Simulation summary

GGA-PBEsol run on lithium metagermanate (Li2GeO3) (#36), temperature: 300 finished: maximum directional κ_lat at T = 300 K from the phonon BTE with PBEsol force constants = 15.37 W/mK, κl,avg (300 K, isotopically pure, BTE, PBEsol) = 12.06 W/mK, PBEsol-BTE ratio of four-phonon to total scattering for heat-transporting modes at T = 300 K = 6.1 %, PBEsol BTE phonon MFP at 50% thermal conductivity accumulation at 300 K = 45.7 nm, PBEsol lattice thermal conductivity κa at T = 300 K from the Peierls–Boltzmann equation = 9.10 W/mK, κL along b at 300 K (BTE, PBEsol) = 10.88 W/mK
GGA-PBEsol run on Cd2AsI (Pna21), temperature: 300 finished: maximum directional κ_lat at T = 300 K from the phonon BTE with PBEsol force constants = 0.53 W/mK, κl,avg (300 K, isotopically pure, BTE, PBEsol) = 0.50 W/mK, PBEsol-BTE ratio of four-phonon to total scattering for heat-transporting modes at T = 300 K = 32.4 %, PBEsol BTE phonon MFP at 50% thermal conductivity accumulation at 300 K = 15.8 nm, PBEsol lattice thermal conductivity κa at T = 300 K from the Peierls–Boltzmann equation = 0.43 W/mK, κL along b at 300 K (BTE, PBEsol) = 0.53 W/mK
GGA-PBEsol run on Ga1 Nd1 Sb2 (#122), temperature: 300 (remark: without scattering by electrons; metallic, and in good metals electrons carry most of the heat; the lattice part leaves out scattering by electrons, so may be too high) finished: maximum directional κ_lat at T = 300 K from the phonon BTE with PBEsol force constants = 3.67 W/mK, κl,avg (300 K, isotopically pure, BTE, PBEsol) = 2.94 W/mK, PBEsol lattice thermal conductivity κa at T = 300 K from the Peierls–Boltzmann equation = 3.67 W/mK, κL along b at 300 K (BTE, PBEsol) = 3.67 W/mK, κL along the c axis at 300 K from the phonon BTE with PBEsol = 1.41 W/mK
GGA-PBEsol run on Mg4ZnO5 (C2/m), temperature: 300 finished: maximum directional κ_lat at T = 300 K from the phonon BTE with PBEsol force constants = 18.33 W/mK, κl,avg (300 K, isotopically pure, BTE, PBEsol) = 14.62 W/mK, PBEsol-BTE ratio of four-phonon to total scattering for heat-transporting modes at T = 300 K = 9.2 %, PBEsol BTE phonon MFP at 50% thermal conductivity accumulation at 300 K = 43.1 nm, PBEsol lattice thermal conductivity κa at T = 300 K from the Peierls–Boltzmann equation = 13.74 W/mK, κL along b at 300 K (BTE, PBEsol) = 18.33 W/mK
GGA-PBEsol run on antiperovskite lithium oxybromide (#221), temperature: 300 finished: maximum directional κ_lat at T = 300 K from the phonon BTE with PBEsol force constants = 5.09 W/mK, κl,avg (300 K, isotopically pure, BTE, PBEsol) = 5.18 W/mK, PBEsol-BTE ratio of four-phonon to total scattering for heat-transporting modes at T = 300 K = 15.0 %, PBEsol BTE phonon MFP at 50% thermal conductivity accumulation at 300 K = 23.8 nm, PBEsol lattice thermal conductivity κa at T = 300 K from the Peierls–Boltzmann equation = 5.09 W/mK, κL along b at 300 K (BTE, PBEsol) = 5.09 W/mK
GGA-PBEsol run on rhombohedral bismuth ferrite, temperature: 300 (remark: without scattering by spins) finished: maximum directional κ_lat at T = 300 K from the phonon BTE with PBEsol force constants = 3.95 W/mK, κl,avg (300 K, isotopically pure, BTE, PBEsol) = 3.92 W/mK, PBEsol lattice thermal conductivity κa at T = 300 K from the Peierls–Boltzmann equation = 3.95 W/mK, κL along b at 300 K (BTE, PBEsol) = 3.95 W/mK, κL along the c axis at 300 K from the phonon BTE with PBEsol = 3.85 W/mK; vs expt.: thermal conductivity 2.17 W/(m K) (295 K, optothermal Raman thermometry)
GGA-PBEsol run on tetragonal silver indium sulfide, temperature: 300 finished: maximum directional κ_lat at T = 300 K from the phonon BTE with PBEsol force constants = 1.52 W/mK, κl,avg (300 K, isotopically pure, BTE, PBEsol) = 1.44 W/mK, PBEsol-BTE ratio of four-phonon to total scattering for heat-transporting modes at T = 300 K = 37.2 %, PBEsol BTE phonon MFP at 50% thermal conductivity accumulation at 300 K = 36.7 nm, PBEsol lattice thermal conductivity κa at T = 300 K from the Peierls–Boltzmann equation = 1.39 W/mK, κL along b at 300 K (BTE, PBEsol) = 1.39 W/mK
GGA-PBEsol run on Se2 Te1 Y2 (#71), temperature: 300 finished: maximum directional κ_lat at T = 300 K from the phonon BTE with PBEsol force constants = 4.53 W/mK, κl,avg (300 K, isotopically pure, BTE, PBEsol) = 3.40 W/mK, PBEsol-BTE ratio of four-phonon to total scattering for heat-transporting modes at T = 300 K = 20.4 %, PBEsol BTE phonon MFP at 50% thermal conductivity accumulation at 300 K = 14.1 nm, PBEsol lattice thermal conductivity κa at T = 300 K from the Peierls–Boltzmann equation = 3.83 W/mK, κL along b at 300 K (BTE, PBEsol) = 4.53 W/mK
GGA-PBEsol run on defect chalcopyrite zinc aluminum telluride, temperature: 300, grain: 20 finished: maximum directional κ_lat at T = 300 K from the phonon BTE with PBEsol force constants = 4.71 W/mK, κl,avg (300 K, isotopically pure, BTE, PBEsol) = 4.68 W/mK, PBEsol-BTE ratio of four-phonon to total scattering for heat-transporting modes at T = 300 K = 9.0 %, PBEsol BTE phonon MFP at 50% thermal conductivity accumulation at 300 K = 70.5 nm, PBEsol lattice thermal conductivity κa at T = 300 K from the Peierls–Boltzmann equation = 4.50 W/mK, κL along b at 300 K (BTE, PBEsol) = 4.50 W/mK
GGA-PBEsol run on Cu2InBSe4 (I-4), temperature: 300 finished: maximum directional κ_lat at T = 300 K from the phonon BTE with PBEsol force constants = 3.69 W/mK, κl,avg (300 K, isotopically pure, BTE, PBEsol) = 3.65 W/mK, PBEsol-BTE ratio of four-phonon to total scattering for heat-transporting modes at T = 300 K = 11.3 %, PBEsol BTE phonon MFP at 50% thermal conductivity accumulation at 300 K = 74.4 nm, PBEsol lattice thermal conductivity κa at T = 300 K from the Peierls–Boltzmann equation = 3.69 W/mK, κL along b at 300 K (BTE, PBEsol) = 3.69 W/mK
GGA-PBEsol run on lithium cyanamide (Li2CN2) (#139), temperature: 300, grain: 20 finished: maximum directional κ_lat at T = 300 K from the phonon BTE with PBEsol force constants = 14.41 W/mK, κl,avg (300 K, isotopically pure, BTE, PBEsol) = 14.16 W/mK, PBEsol-BTE ratio of four-phonon to total scattering for heat-transporting modes at T = 300 K = 34.4 %, PBEsol BTE phonon MFP at 50% thermal conductivity accumulation at 300 K = 22.7 nm, PBEsol lattice thermal conductivity κa at T = 300 K from the Peierls–Boltzmann equation = 14.41 W/mK, κL along b at 300 K (BTE, PBEsol) = 14.41 W/mK
GGA-PBEsol run on hexagonal InGaO3 (#194), temperature: 300, grain: 20 finished: maximum directional κ_lat at T = 300 K from the phonon BTE with PBEsol force constants = 22.02 W/mK, κl,avg (300 K, isotopically pure, BTE, PBEsol) = 21.56 W/mK, PBEsol-BTE ratio of four-phonon to total scattering for heat-transporting modes at T = 300 K = 4.0 %, PBEsol BTE phonon MFP at 50% thermal conductivity accumulation at 300 K = 102.7 nm, PBEsol lattice thermal conductivity κa at T = 300 K from the Peierls–Boltzmann equation = 22.02 W/mK, κL along b at 300 K (BTE, PBEsol) = 22.02 W/mK